{"compound": "Ga4SnSb2Se", "space_group": "I-42m", "method": "HSE06+D3", "atomic volume [Å³/atom]": 26.8}
{"compound": "Cr3O8", "space_group": "C2/m", "method": "r2SCAN+U+rVV10", "atomic volume [Å³/atom]": 12.4}
{"compound": "BaZnMoF7", "space_group": "P21/c, No. 14", "method": "DFT-r2SCAN", "atomic volume [Å³/atom]": 13.9}
{"compound": "Rh2O3(II)-type Fe2O3", "space_group": "Pbcn", "experiment": "Fe2O3 (R-3c): volume 10.09 Å³/atom (diffraction)", "method": "r2SCAN+U", "atomic volume [Å³/atom]": 9.9}
{"compound": "6H-SiC", "space_group": "P63mc", "experiment": "volume 10.36 Å³/atom (6-layer polytype, diffraction)", "method": "optB86b-vdW", "atomic volume [Å³/atom]": 10.5}
{"compound": "LaAgSe2", "space_group": "P21/c, No. 14", "method": "DFT-r2SCAN", "atomic volume [Å³/atom]": 25.4}
{"compound": "K2SO4", "space_group": "P21/m", "system": "no spin", "experiment": "K2SO4 (Pnma): volume 15.50 Å³/atom (diffraction)", "method": "r2SCAN+rVV10", "atomic volume [Å³/atom]": 16.2}
{"compound": "OsPt3Si4", "space_group": "Pm, No. 6", "method": "DFT-r2SCAN", "atomic volume [Å³/atom]": 14.8}